DFT results

Compound & Symmetry & Case & experimental value & Method & Remark & Result \\
\hline
ZrCrIr₆ & P4/mmm & - & - & DFT-r2SCAN & doubtful & E_form -0.47 eV/atom \\
Fe₆GaSi & P6̄m2 & - & - & N12 & - & magnetic moment per atom 1.50 μB per atom \\
Pb4Fe3O8Cl & P4/mmm & - & - & DFT-PBEsol & - & magnetic moment per atom 0.71 μB per atom \\
MgSr & Pm3̄m & - & - & MACE-MPA-0 (machine-learned potential) & - & E_form -0.05 eV/atom \\
Sn₂Ta₂O₇ & C2/m & - & Sn2Ta2O7 (Fd-3m): volume 13.08 Å³/atom (diffraction) & PET-OMat-S (machine-learned potential) & - & volume per atom 14.3 Å^3/atom \\
Sr₂SnF₈ & C2/m & - & - & revTPSS & - & volume per atom 16.1 Å^3/atom \\
CsCl-type cobalt monosilicide & - & - & - & PBEsol+DMFT & - & calculated bandgap 0.00 eV \\
Be₂ZnCd₂SSe₄ & Cm & Cm order with 67% unlike pairs & - & DFT-HSE06 & - & relative energy taking the Cm atomic ordering with 42% unlike-species pairs as zero -5.467 meV per atom \\
ZrTaBSn & P3m1 & - & - & DFT-PBEsol & - & DOS near E_F (about ±0.4 eV) 0.404 states/eV per atom \\
2H-vanadium disulfide & P6₃/mmc & +3.6% shear strain between [1-100] and [0001] & - & DFT (LDA) & - & magnetic moment per atom 0.01 μB per atom \\
ScIn₂AlN₄ & P4/mmm & - & - & SevenNet-l3i5 (machine-learned potential) & - & B_0 187 GPa \\
Cu₂CdGeSeS₃ & P1 & P1 order with 50% unlike pairs & - & DFT-r2SCAN & - & volume per atom 20.6 Å^3/atom \\
Ta₃NbW₂Ru₂ & Pmm2 & - & - & MACE-MPA-0 (machine-learned potential) & - & E_form -0.27 eV/atom \\
C₂₆H₁₀F₂N₄S₂ & P1̄ & at 4 GPa & - & rVV10 & doubtful: the cell isn't fully relaxed & electron effective mass 0.77 m_0 \\
Pd3Cu3Sn2 & Pmmm & - & - & DFT-HSE06 & - & E_form -0.41 eV/atom \\
Cd₂InTaO₆ & R3 & - & - & DFT-PBEsol & - & direction-averaged hole mass m_h (harmonic mean) 3.100 m_0 \\
AlPTe₂Se₂ & P1 & - & - & DFT-PBEsol & - & E_form -0.18 eV/atom \\
ZnCd3TeSe3 & R3m & - & - & DFT (LDA) & - & electron effective mass 0.05 m_0 \\
ZnHgV2O7 & C2 & C2 order with 33% unlike pairs & - & DFT-r2SCAN & - & direction-averaged hole mass m_h (harmonic mean) 2.293 m_0; median optical transition energy 5.849 eV; relative energy taking the C2 atomic ordering with 100% unlike-species pairs as zero 30.29 meV per atom \\
Pd₂SbTe₃ & P3̄m1 & - & - & TPSS & - & calculated bandgap 0.00 eV \\
n-decane (C₁₀H₂₂) & - & - & a = 4.174, b = 4.724, c = 13.507 Å (150 K, on the paper's own axes) & HSE06+D3 & - & cell parameter a 4.070 Å; lattice constant b 4.565 Å; lattice parameter c 13.39 Å; ρ_calc 0.993 g cm⁻³; average nearest-neighbour interatomic distance 1.095 Å; minimum first-shell coordination distance d_min of H 1.091 Å \\
MgHf₃C & Pm3̄m & - & - & DFT-HSE06 & - & DOS near E_F (about ±0.2 eV) 0.332 states/eV per atom \\
Au₆Si & P4/mmm & - & - & DFT (LDA) & - & E_form -0.02 eV/atom \\
YScZnIn & P4̄3m & - & - & PET-MAD-S 1.6 (machine-learned potential) & - & G_VRH 29.34 GPa; isotropic Young's modulus in the Voigt–Reuss–Hill (VRH) scheme 76.53 GPa; ω_max(Γ) of the simulation cell 216.6 1/cm; configurational energy (F4̄3m ordering taken as zero) -12.68 meV per atom; Poisson's ratio (Voigt–Reuss–Hill average) 0.304; speed of sound (longitudinal, polycrystalline) 4.242 km/s \\
RhSi₂ & Fm3̄m & on the lattice of RhGe2 & - & DFT-r2SCAN & - & average nearest-neighbour interatomic distance 2.549 Å; mean Si-site bond distance (CN = 4) 2.549 Å \\
BaIn₂SnO₆ & R3̄ & on the lattice of SrIn2SnO6 & - & DFT (LDA) & - & calculated bandgap 2.44 eV \\
B2Al3N4P & I-4m2 & - & - & DFT-r2SCAN & - & volume per atom 9.8 Å^3/atom \\
Ti₄C₂TeSe & P6̄m2 & on the lattice of Zr4C2TeSe & - & SevenNet-l3i5 (machine-learned potential) & - & elastic constant C11 109.0 GPa; elastic constant C12 41.39 GPa; elastic constant C13 13.48 GPa; elastic constant C33 -7.15 GPa; elastic constant C44 -1.95 GPa \\
TaNbMo2 & Pmmm & -3% biaxial strain in the (010) plane, other dimensions held & - & MACE-MPA-0 (machine-learned potential) & - & E_strained − E_unstrained 59.07 meV per atom; average in-plane stress (tensile positive) -21.02 GPa \\
VCuTe₂ & P2₁/m & spins 90° spiral & - & DFT-HSE06 & - & largest single-site spin moment (m_max) 2.107 μB \\
InGaSe₃ & P6₃/mmc & - & - & optB88-vdW & - & volume per atom 26.2 Å^3/atom \\
vanadium dioxide (VO₂) & Fmm2 & on the lattice of TaO2 & - & DFT (LDA) & - & DOS near E_F (about ±0.2 eV) 0.688 states/eV per atom; average v_F 1.688 10⁵ m/s; spin polarization near E_F -24.32 %; largest single-site spin moment (m_max) 0.393 μB \\